Simulation summary

We ran non-SCC DFTB (tight binding) on SiC(10-10) surface (space group #194) (film 5.0 angstroms in thickness) and found that its surface energy is 1.44 J/m2. In the lab, SiC (hexagonal, P63mc) shows a mean surface energy of 3 J/m².
When VMoN<sub>2</sub>(10-10) surface (space group #164) (film 9.6 angstroms in thickness) is calculated with r2SCAN, the surface energy is 2.24 J/m2.
When CuPt-ordered In<sub>0.5</sub>Ga<sub>0.5</sub>P(11-20) surface (space group #160) (film 4.1 angstroms in thickness) is calculated with PBE, the electron affinity is 3.62 eV.
When Te<sub>I</sub> in wurtzite AgI (1 out of 18) is calculated with PBEsol, the lattice constant a is 4.542 Å, the lattice constant c is 7.456 Å, the mean distance from the doped site to its 4 nearest neighbours is 2.659 Å and the change in volume per atom is -0.656 %.
We ran LDA on Pb substituting for Sn (10-fold site) in ZrTiSn2 (space group Pmn21) (1 in 16) and found that its density of states within about 0.4 eV of the Fermi level is 0.562 states/eV per atom.
When Sb<sub>Se</sub> in MoSSe (space group #187) (1 out of 8) is calculated with PET-OMat-S+D3(BJ) (machine-learned potential), the substitution energy is 1.55 eV.
We ran PBE+D3(BJ) on Sn2PtS4Se2 (space group C2/m) and found that its mean spacing of the layers is 5.623 Å.
When W<sub>Mo</sub> (site 1 of 3) in TiMoN<sub>2</sub> (space group #174) (1 out of 9) is calculated with SevenNet-l3i5 (machine-learned potential), the substitution energy is 0.22 eV.
When neutral Hg<sub>i</sub> in CdHg<sub>2</sub>Zn<sub>2</sub>Te<sub>5</sub> (space group #44) (30-atom simulation cell, with respect to the elemental phases) is calculated with PW91 (remark: doubtful: it includes the strain energy of another functional's geometry), the defect formation energy is 1.95 eV.
When AuGaGeTe<sub>4</sub> (space group #82) is calculated with MACE-MPA-0 (machine-learned potential), the shear modulus (Hill average) is 13.26 GPa, the Young's modulus (Hill average) is 34.15 GPa, the elastic constant C11 is 36.38 GPa, the elastic constant C12 is 19.79 GPa, the elastic constant C13 is 22.61 GPa and the elastic constant C33 is 39.92 GPa.
We ran revTPSS on neutral Te<sub>Bi</sub> in BiSbSe<sub>2</sub>Te (space group #160) (35-atom simulation cell, with respect to the elemental phases) (remark: doubtful: it includes the strain energy of another functional's geometry) and found that its defect formation energy is 1.65 eV.
We ran HSE06@PBE on ordered W<sub>0.5</sub>Mo<sub>0.5</sub>O<sub>3</sub> (space group #31) and found that its theoretical smallest direct gap is 3.685 eV.
When a (001) film of SrSi2 (about 8 Å thick, with Pb for the outermost Si) is calculated with HSE06, the theoretical band gap is 0.00 eV.
We ran MACE-MPA-0 (machine-learned potential) on YNbO4 (space group P2/c) and found that its volume is 12.7 Å³/atom. As measured, YNbO4 (C2/c) has a volume of 12.22 Å³/atom (diffraction).
We ran revPBE on PdAg<sub>2</sub>(001) surface (space group #71) (film 13.0 angstroms in thickness) and found that its work function is 4.16 eV.
We ran PBEsol on NaSbSeTe (space group #160) and found that its lattice constant a is 4.219 Å, its lattice constant c is 21.79 Å, its density is 5.210 g/cm³, its mean distance to the nearest neighbour is 2.953 Å and its shortest distance between two atoms is 2.900 Å.
We ran PBE+D3(BJ) on Ga<sub>3</sub>AsSb<sub>2</sub>(100) surface (space group #119) (film 4.2 angstroms in thickness) and found that its ionization energy is 4.74 eV.
When the (010) surface of TiIrSi2 (space group Pmc21) (9.3 Å film) is calculated with r2SCAN (remark: doubtful: it includes the strain energy of another functional's geometry), the surface energy is 1.65 J/m2.
We ran PW91 on a neutral Li vacancy (next to 8 Li) in Li3As (space group Fm-3m) (64-atom cell, Li-rich) (remark: doubtful: it includes the strain energy of another functional's geometry) and found that its defect formation energy is 0.76 eV.
When a neutral Co vacancy (site 1 of 2) in RuCoNi2Ge4 (space group Pm) (32-atom cell) is calculated with r2SCAN, the density of states within about 0.4 eV of the Fermi level is 0.330 states/eV per atom.
When a (010) film of CoNiSi2 (about 12 Å thick (on the ordered crystal's own axes), with Ir for the outermost Co) is calculated with r2SCAN, the density of states within about 0.2 eV of the Fermi level is 0.395 states/eV per atom.
When PdAl<sub>2</sub> (space group #225) is calculated with PBEsol (remark: doubtful: it includes the strain energy of another functional's geometry), the energy of formation is -0.60 eV/atom.
We ran PBEsol on ordered Mg<sub>0.75</sub>Cd<sub>0.25</sub>F<sub>2</sub> (space group #221) (remark: doubtful: the cell and its end members may not have kept one structure) and found that its energy of mixing from CdF2 and MgF2 in the Fm-3m structure is 31.46 meV/atom.
When Sb4Se3S3 (space group P2/m) is calculated with PET-OMat-S+D3(BJ) (machine-learned potential), the shear modulus (Hill average) is 17.65 GPa, the Young's modulus (Hill average) is 45.48 GPa, the highest zone-centre vibration of the computed cell is 264.2 cm⁻¹ and the Poisson's ratio (Hill average) is 0.288.
We ran PBEsol on Ni<sub>Rh</sub> in Ru<sub>3</sub>RhAl<sub>4</sub> (space group #229) (1 out of 4) and found that its substitution energy is 0.68 eV.
When ZrV<sub>2</sub> (space group #141) (at a (001) biaxial strain of -1.2%) is calculated with PBEsol, the density of states within about 0.4 eV of the Fermi level is 1.752 states/eV per atom.
We ran PBEsol on Ta<sub>2</sub>NbC<sub>3</sub> (space group #155) and found that its energy of formation is -0.24 eV/atom.
We ran PBE on a (100)-oriented film of InSb (thickness ≈ 8 Å, P substituted for the outermost Sb) and found that its work function is 4.41 eV.
We ran PBE+D3(BJ) on a two-dimensional crystal of MgGeBr<sub>6</sub> (space group #146) (N = 2 layers) (remark: doubtful) and found that its mean electron mass is 0.80 m_e.
When Fe<sub>Pt</sub> in Cr3Si-type Nb<sub>3</sub>Pt (Fe doping level: 12.5%) is calculated with PBEsol, the density of states within about 0.4 eV of the Fermi level is 1.000 states/eV per atom, the spin polarisation near the Fermi level is 2.16 %, the net spin moment of the cell is 0.349 μB and the largest spin moment on one atom is 0.885 μB.
When the (11-20) surface of InGa2As3 (space group P3m1) (6.2 Å film) is calculated with PBEsol, the electron affinity is 4.75 eV.
When Sc2GaAlS6 (space group R3) is calculated with PBEsol (remark: doubtful: it includes the strain energy of another functional's geometry), the energy of formation is -1.33 eV/atom.